formula; space group; case; method; remark; result; lab value
C9H3I2NO2S; C2/c; -; HSE12; -; "calculated minimum direct energy gap 3.895 eV; reciprocal of the direction-averaged inverse hole effective mass 3.195 mₑ"; -
AgLaS; P4/nmm; -; HSE06; doubtful: it includes the strain energy of another functional's geometry; formation energy from the elements -1.15 eV atom⁻¹; -
AlCuAgNi; Pmmm; -; MACE-MPA-0 (machine-learned potential); -; minimum optical phonon frequency ω_min at the Γ point (imaginary modes negative) 92.22 cm-1; -
SnNi2Zr; P6_3/mmc; -; r2SCAN; -; cell volume per atom 15.9 Å³/atom; SnNi2Zr (Fm-3m): volume = 15.38 Å³/atom (diffraction)
C4H10N2O4; P2_1/c; -; LDA; doubtful: it includes the strain energy of another functional's geometry; formation energy from the elements -0.84 eV atom⁻¹; formation enthalpy = -528.4 kJ/mol for C2H5NO2 (298.15 K, Active Thermochemical Tables evaluation)
Cu3SbTe4; P-43m; -; SOGGA; -; calculated band gap 0.00 eV; -
TiZnCu2Te4; Aem2; -; PBEsol; -; net magnetic moment μ 0.02 μB/atom; -
Sn3Pb3S4Se2; P3m1; -1% strain applied along the [11-20] axis; MACE-MPA-0 (machine-learned potential); -; "strain energy 0.356 meV atom⁻¹; uniaxial stress (tension positive) -0.413 GPa"; -
half-Heusler PbAuDy; -; -; PBEsol+SOC; -; "DOS within ~0.2 eV of E_F 2.629 states/eV per atom; maximum spin magnetic moment on a single atom 4.532 Bohr magnetons; maximum on-site orbital magnetic moment (absolute value) 3.132 Bohr magnetons"; -
Al3MgSr; I-4m2; -; PBEsol; -; "DOS within ~0.2 eV of E_F 0.270 states/eV per atom; Voigt–Reuss–Hill shear modulus 38.23 GPa; VRH-averaged elastic modulus E 91.77 GPa; elastic stiffness c11 85.29 GPa; elastic stiffness c12 34.21 GPa; elastic stiffness c13 27.16 GPa"; -
Ca2GeS4; P2_1/m; -; MACE-MPA-0 (machine-learned potential); -; cell volume per atom 23.5 Å³/atom; -
SnSi5N8; Pm; +6.75% shear strain between [010] and [001]; DD-RSH-CAM; -; median optical transition energy E_med 11.98 eV; -
Tl3AsS3; R3m; (0001) biaxial strain, ε = +1.6%; GW (G0W0 from PBE); -; calculated band gap 1.32 eV; -
Hg4MgSSe4; R3m; -; PET-OMat-S (machine-learned potential); -; minimum optical phonon frequency ω_min at the Γ point (imaginary modes negative) 17.90 cm-1; -
Sn2AlCo2; P-3m1; (10-10) biaxial strain, ε = +2%; r²SCAN+rVV10; -; "DOS within ~0.2 eV of E_F 0.333 states/eV per atom; strain energy 9.901 meV atom⁻¹; average in-plane stress (tensile positive) 4.948 GPa"; -
VW3S6Te2; Imm2; -; rVV10; -; formation energy from the elements -0.67 eV atom⁻¹; -